Task: estimate the PBE+D3(BJ) result for WSSe (space group #8) (+0.8% biaxial strain parallel to (100)).
Answer: hole mass (harmonic mean over directions) 0.713 m_e, energy relative to the unstrained cell 1.829 meV/atom and mean in-plane stress, positive in tension 2.046 GPa

Q: What does PET-OMat-S (machine-learned potential) give for EuCdSTe (space group R3m) (remark: without LO-TO splitting)?
A: The highest zone-center phonon frequency is 179 cm-1.

Task: estimate the GGA-PBE result for RbCa<sub>4</sub>AsO<sub>3</sub> (space group #187) (+1.6% uniaxial strain parallel to [0001]).
Answer: volume 25.4 Å³/atom

Q: What does GGA-PBEsol give for CsCl-type CsI (space group Pm-3m) (-3.6% biaxial strain in the (110) plane, other dimensions held)?
A: The energy relative to the unstrained cell is 13.95 meV/atom and the mean in-plane stress, positive in tension is -1.466 GPa.

Task: estimate the GGA-PBEsol result for NaAu<sub>2</sub> (space group #227) (-1% biaxial strain parallel to (001)).
Answer: volume 20.0 Å³/atom
Experiment gives unstrained NaAu2 (Fd-3m) a volume of 20.16 Å³/atom (diffraction).

Q: What does Stillinger-Weber (force field) give for CdZn<sub>2</sub>S<sub>3</sub> (space group #156) (under biaxial strain of +2.4% in the (0001) plane, other dimensions fixed)?
A: The energy relative to the unstrained cell is 14.82 meV/atom and the mean in-plane stress, positive in tension is 4.478 GPa.

Task: estimate the GGA-PBE result for CsH<sub>2</sub>SbO<sub>4</sub> (space group #4).
Answer: volume 18.6 Å³/atom

Task: estimate the SevenNet-l3i5 (machine-learned potential) result for Mn<sub>2</sub>GaB<sub>2</sub> (space group #65).
Answer: formation energy -0.40 eV/atom

Task: estimate the LDA result for rock-salt PbTe (+1.6% biaxial strain parallel to (111)).
Answer: volume 33.1 Å³/atom
In the lab, unstrained PbTe (Fm-3m) shows a volume of 33.61 Å³/atom (298 K, diffraction).

Task: estimate the GFN1-xTB (tight binding) result for W<sub>6</sub>ZnSiSe<sub>6</sub> (space group #174) (remark: without LO-TO splitting).
Answer: highest zone-center phonon frequency 256 cm-1

Q: What does GGA-PBEsol give for Sn<sub>4</sub>S<sub>3</sub>Se (space group #65) (+1.5% biaxial strain parallel to (001))?
A: The lattice constant a is 8.313 Å, the lattice constant b is 11.76 Å, the lattice constant c is 4.053 Å, the density is 5.447 g/cm³, the mean distance to the nearest neighbour is 2.892 Å and the shortest distance from S to its first shell of neighbours is 2.860 Å.

Q: What does SevenNet-0+D3(BJ) (machine-learned potential) give for HfGeSi<sub>2</sub>O<sub>8</sub> (space group #119)?
A: The formation energy is -2.61 eV/atom.

Q: What does GGA-PBE give for Mo<sub>3</sub>RuNi<sub>2</sub>Si<sub>3</sub> (space group #156) (+1% biaxial strain parallel to (0001))?
A: The lattice constant a is 3.995 Å, the lattice constant c is 10.02 Å, the density is 7.082 g/cm³, the mean distance to the nearest neighbour is 2.414 Å, the shortest distance from Ru to its first shell of neighbours is 2.446 Å and the longest distance from Ru to its first shell of neighbours is 2.558 Å.

Q: What does GGA-PBEsol give for BaCaMg<sub>4</sub>P<sub>4</sub> (space group #10) (+2% biaxial strain parallel to (100))?
A: The mean electron effective mass is 0.36 m_e.

Task: estimate the LDA result for Pb<sub>2</sub>SnTiO<sub>6</sub> (space group #25) (-1.6% biaxial strain parallel to (001)) (remark: doubtful).
Answer: hole mass (harmonic mean over directions) 0.626 m_e

Q: What does GGA-PBE give for AgCu<sub>3</sub>O<sub>2</sub> (space group #166)?
A: The hole mass (harmonic mean over directions) is 0.607 m_e.

Task: estimate the GFN1-xTB (tight binding) result for WMo<sub>4</sub>S<sub>10</sub> (space group #8).
Answer: hole mass (harmonic mean over directions) 0.886 m_e, shear modulus (Hill average) 28.69 GPa, Young's modulus (Hill average) 73.21 GPa and Poisson's ratio (Hill average) 0.276

Task: estimate the GGA-PBEsol result for GeSi<sub>3</sub> (space group #160).
Answer: volume 20.8 Å³/atom

Task: estimate the r²SCAN result for an atomically thin sheet of Sb<sub>4</sub>S<sub>3</sub>Se<sub>3</sub> (+2% in-plane biaxial strain) (remark: doubtful).
Answer: ionization energy 5.83 eV

Task: estimate the GGA-PBE result for TaNbW<sub>2</sub> (space group #6).
Answer: volume 17.0 Å³/atom

Q: What does PBE0 give for SnGeSeTe (space group P4mm) (+3% uniaxial strain along [100], other dimensions held) (remark: doubtful: the step to a band edge, which was taken from another method's bands, may not hold here)?
A: The theoretical smallest direct gap is 0.826 eV.

Task: estimate the HSE06@PBE result for SnSiS<sub>4</sub> (space group #5).
Answer: theoretical smallest direct gap 2.676 eV

Q: What does GGA-PBE give for TaSbO<sub>5</sub> (space group #6) (remark: doubtful)?
A: The mean electron effective mass is 0.50 m_e.

Q: What does GGA-PBE give for Er<sub>4</sub>Co<sub>2</sub>P<sub>5</sub> (space group #164)?
A: The volume is 18.8 Å³/atom.